trigonal NiAl2GeO6 in P-3m1, #164, (0001) surface plane | r²SCAN+U (remark: may be polar) | surface energy γ: 1.29 J/m2
cubic Sr2Mn2OF6 in Fd-3m, #227 | r²SCAN+rVV10 | total magnetic moment per atom: 0.00 μB/atom
trigonal SbSeBr in P-3m1, #164, (0001) surface plane | the study of adsorption in HSE06+D4 (starting from r²SCAN+D4's structures) | energy of adsorption of H2O from the D4-corrected HSE06 hybrid functional: -0.14 eV
hexagonal SrMnO3 in P6_3/mmc, #194 | DFT-HSE06 | calculated band gap: 3.54 eV [measured: SrMnO3 (4H hexagonal perovskite, P63/mmc): band gap = 2.5 eV (film, UV-Vis transmission)]
orthorhombic Ba2Co2O5 in Imma, #74 | r²SCAN+U | maximum atomic magnetic moment μ_max: 2.92 μ_B | magnetisation μ_0M: 0.00 T | FM stabilisation energy against the most favourable competing order: -102 meV per magnetic atom
tetragonal Ba8Ti6O19(O2) in P4/nmm, #129 | r²SCAN+U+rVV10 | calculated minimum vertical gap between the valence and conduction bands: 2.27 eV
triclinic MgCdZn2Be4Te8 in P1, #1 | DFT-r2SCAN | mass density: 5.15 g/cc | signed distance to the hull of all other phases (positive above): 26 meV/atom | E_coh: 2.99 eV/atom
RaMg2Sb2 in P-3m1 | DFT-r2SCAN | total magnetic moment per atom: 0.00 μB/atom
tetragonal ZrRh2SnSb2 in P-42m, #111 | r²SCAN+rVV10 | G-modulus: 44 GPa | Young modulus: 118 GPa
monoclinic Ti11IrO24 in C2, #5, (30-1) surface plane, on: cation | r²SCAN+U | energy of adsorption of CO at a metal or metalloid ion site: -2.35 eV | energy of adsorption of H2O at a metal or metalloid ion site: -1.25 eV | relative energy of adsorption ΔE_ad(CO) − ΔE_ad(H2O) at a surface metal or metalloid ion: -1.10 eV
hexagonal Na3SeS2 in P-62m, #189, (21-32) surface plane | r²SCAN+rVV10 (remark: perhaps lowered by a distortion) | surface energy γ: 0.48 J/m2
hexagonal Zr3Ni2Si3 in P-62m, #189, (30-32) surface plane, treated as non-magnetic | DFT-r2SCAN | work function φ: 3.87 eV
Pr3ErO6 in R-3, interstitial H | r²SCAN, against HSE06's band edges (remark: 4f levels left out) | donor ionization energy: 2.10 eV | deepest defect energy level (above the VBM or below the CBM, whichever is closer): 2.10 eV | acceptor level above the VBM: 3.33 eV | formation energy of H_i⁺ at the VBM relative to H2 gas: -1.83 eV
orthorhombic CsLiZn3Al2Te7 in P222_1, #17 | HSE06+D3 | mean atomic volume: 29.5 A^3/atom
monoclinic La2Ni7Al3 in P2/m, #10 | DFT-r2SCAN | mass density: 7.00 g/cc | signed distance to the hull of all other phases (positive above): 39 meV/atom | E_coh: 4.71 eV/atom | DOS at E_F: 0.66 per eV per atom
SiCl2 in Cmcm | r²SCAN+rVV10 | formation energy: -1.17 eV/atom